First-principles data

Q: What does rSCAN give for LiZnN (F-43m)?
A: The average volume per atom is 10 Å3/atom.
Experimentally, it has a volume of 9.67 Å³/atom (diffraction).

Task: estimate the r2SCAN result for SrPbTi2O6 (Pmm2).
Answer: average volume per atom 12 Å3/atom